Simulation summary

When fluorite-type strontium dichloride is calculated with RPA@r²SCAN, the ΔH_f is -2.85 eV atom⁻¹. Experiment gives it a formation enthalpy of -828.4 kJ/mol (298 K).

We ran HSE06 hybrid DFT on Co3N (P6322) (-0.75% uniaxial strain along [0001]) (remark: doubtful) and found that its average volume per atom is 11.1 A^3/atom.

We ran r2SCAN meta-GGA on YBO3 (P21/m) and found that its average volume per atom is 11.2 A^3/atom. Experimentally, YBO3 (Cmcm) has a volume of 10.89 Å³/atom (diffraction).

When PtTi2Si2 (Immm, no. 71) is calculated with AM05, the average volume per atom is 14.7 A^3/atom.

We ran DFT-LDA on SrAg2SiTe4 (I222) (remark: doubtful: it includes the strain energy of another functional's geometry) and found that its ΔH_f is -0.39 eV atom⁻¹.

When stannite-type CdCu2GeTe4 is calculated with HSE06 hybrid DFT, the average volume per atom is 28.9 A^3/atom.

When MgY2SiO6 (I4/m) is calculated with DFT (PBEsol) (remark: doubtful), the hole conductivity effective mass (directional harmonic mean) is 2.074 mₑ.

We ran r2SCAN meta-GGA on Mo2YLaN6 (Amm2, no. 38) and found that its maximum first-shell Y–neighbour separation r_max is 2.518 Å.